Formula, Space group, Method, Result, experiment
SrPtSi3, "I4mm, no. 107", mBEEF, average volume per atom 18.2 A^3/atom, -
NiCrF6, R-3, r2SCAN+SOC, largest atomic spin magnetic moment 1.938 μB; largest magnitude of the atomic orbital moment μL 0.089 μB, -
HfTiAg, "P4/nmm, no. 129", optB88-vdW, average volume per atom 18.7 A^3/atom, -
zinc orthogermanate (Zn2GeO4), "Imma, no. 74", SevenNet-l3i5+D3(BJ) (machine-learned potential), average volume per atom 10.8 A^3/atom, Zn2GeO4 (R-3): volume = 13.41 Å³/atom (diffraction)